First-principles data

Compound; Space group; Case; Theory; Remark; Result; observed
Rh7Ni2; P-31m; -; r2SCAN; -; "density of states within about 0.2 eV of the Fermi energy 1.302 states/eV per atom; spin polarization near the Fermi level 5.41 %; arithmetic mean of the Voigt and Reuss shear moduli 134.2 GPa; VRH-averaged elastic modulus E 341.4 GPa; c11 471.2 GPa; c12 164.9 GPa"; -
Rb2BaIrO4; I-4m2; cell parameters taken from K2BaIrO4; HSE06; -; magnetic moment 0.00 μB/atom; -
Mn2Ru5RhGa4; Cm; -; PBEsol; not the ground state; "d_min(Ru–first shell) 2.521 angstrom; maximum first-shell bond length around ruthenium 2.997 angstrom"; -
stannite-type Cu2CdSnTe4; -; under uniaxial strain of +1.5% in the [100] direction; HSE06; -; theoretical E_g^dir 0.633 eV; -
CaGaAlSe3Te; P1; -; HSE06; -; CBM effective mass 0.34 m0; -
Ga5Al2As3Sb4; R3m; -; r2SCAN; -; average volume per atom 26.5 Å³ per atom; -
Ta2Co; I4/mcm; +0.8% uniaxial strain along [001]; PBEsol; -; "ΔE vs. the undeformed cell 0.925 meV per atom; uniaxial tensile stress (negative in compression) 2.477 GPa"; -
MnFe3In4; P4/mmm; -; optPBE-vdW; -; average volume per atom 17.1 Å³ per atom; -
BaCd2; P6/mmm; -; PBEsol; -; average volume per atom 30.7 Å³ per atom; -
Ti5Pd2; I4/mmm; -; PBEsol; -; theoretical electronic band gap 0.00 eV; -
CuNiAl12; R-3; -1.5% uniaxial deformation along [11-20], cell otherwise fixed; BEEF-vdW; -; density of states within about 0.4 eV of the Fermi energy 0.391 states/eV per atom; -
ScBiS3; P-1; ordering with P-1 symmetry, 58% of pairs unlike; r2SCAN; -; "theoretical density 4.635 g/cm3; mean nearest-neighbour distance 2.583 angstrom; a-axis length 7.693 angstrom; cell length b 7.861 angstrom; c 10.35 angstrom"; -
Nb8Mn; Fmmm; pressure: 4 GPa; r2SCAN+rVV10; -; theoretical electronic band gap 0.00 eV; -
Ru4CoAu4; I4/mmm; -2.4% equibiaxial strain in (100); r2SCAN; -; "density of states within about 0.2 eV of the Fermi energy 0.789 states/eV per atom; spin polarization near the Fermi level -18.26 %; maximum site-projected spin moment 2.187 μB"; -
Mg2Pb2S2TeSe; Pm; -; HSE06; -; average volume per atom 31.6 Å³ per atom; -
Mg4WTe3O16; C2; -2% equibiaxial strain in (001); PBEsol; -; average volume per atom 10.7 Å³ per atom; -
Pb3HgTe4; P4/mmm; -; r2SCAN; -; "reflectivity R(λ = 589 nm) 58.42 %; optical extinction coefficient at a wavelength of 589 nm 3.533; n(193 nm) 1.398; optical extinction coefficient at a wavelength of 193 nm 1.290"; -
Nb3CrN3; Immm; -; PBEsol; -; E_form -1.02 eV/atom; -
TiGeO4; C2/m; -; PBEsol; -; average volume per atom 11.0 Å³ per atom; -
VRe; Pm-3m; -; r2SCAN; -; average volume per atom 13.8 Å³ per atom; -
Mn3Al; P4/mmm; -; PET-OMat-S (machine-learned potential); -; E_form -0.14 eV/atom; -
Mg2BeZn2Te5; I-4m2; -; PET-MAD-S 1.6 (machine-learned potential); -; average volume per atom 29.2 Å³ per atom; -
ordered Sr0.5Ca0.5PtO3; C2/m; -; r2SCAN; doubtful; hole effective mass m_h* harmonically averaged over directions 2.200 m0; -
C12H8AgN5O3; C2; -; rVV10; -; CBM effective mass 2.65 m0; -
Sn3Ge12Pb; P3m1; +0.5% uniaxial strain along [11-20]; r2SCAN; -; "a-axis length 4.186 angstrom; c 27.53 angstrom; theoretical density 5.683 g/cm3; mean nearest-neighbour distance 2.527 angstrom; d_min(Pb–first shell) 2.651 angstrom; maximum first-shell bond length around lead 2.703 angstrom"; -
MoAu5; P-62m; +2% biaxial strain in the (0001) plane, other dimensions held; HSE06; doubtful: the cells may be in different spin or electronic states, so their differences needn't come from the stated change; "density of states within about 0.2 eV of the Fermi energy 0.381 states/eV per atom; spin polarization near the Fermi level -4.47 %; maximum site-projected spin moment 2.892 μB; ΔE vs. the undeformed cell -4.451 meV per atom; mean in-plane stress σ_∥ (positive = tensile) 0.686 GPa"; -
Mn5Fe4Ni; P4/mmm; -; WC; -; "density of states within about 0.2 eV of the Fermi energy 1.108 states/eV per atom; spin polarization near the Fermi level 49.63 %; maximum site-projected spin moment 2.652 μB"; -
Mn4NiC2As; P-6m2; -0.8% equibiaxial strain in (11-20); r2SCAN; doubtful; "ΔE vs. the undeformed cell 1.067 meV per atom; mean in-plane stress σ_∥ (positive = tensile) -1.759 GPa"; -
MgRhCuZn; Pmmm; -; PBEsol; -; E_form -0.32 eV/atom; -
NbMnPd6; P4/mmm; pressure: 10 GPa; PBEsol; -; "a-axis length 3.833 angstrom; c 7.648 angstrom; theoretical density 11.62 g/cm3; mean nearest-neighbour distance 2.703 angstrom; mean Nb-site bond distance (CN = 12) 2.704 angstrom"; -
strontium orthoplumbate (Sr2PbO4); I4/mmm; -; vdW-DF-C09; -; E_form -2.21 eV/atom; Sr2PbO4 (Pbam): formation enthalpy -2.317 eV/atom (powder, 298.15 K, isoperibol solution calorimetry in 6M HCl)
KTlCdSnS4; I222; -; HSE06+BSE; -; "binding energy E_b of the lowest-energy direct exciton 0.424 eV; lowest dipole-allowed exciton energy 3.079 eV; refractive index at λ = 589 nm from the Bethe–Salpeter equation 2.751"; -